khatyrkite (CuAl$_2$)
functional: LDA
volume per atom: 14.0 Å³ per atom
experiment: volume 14.96 Å³/atom (diffraction)

L12-ordered Pt$_3$Ni
functional: PBEsol
volume per atom: 14.0 Å³ per atom

Ga2PN (C2/m)
functional: r2SCAN
volume per atom: 15.6 Å³ per atom

tetragonal Ni$_2$Ta (I4/mmm)
functional: MACE-MPA-0 (machine-learned potential)
volume per atom: 13.4 Å³ per atom
experiment: volume 13.11 Å³/atom (diffraction)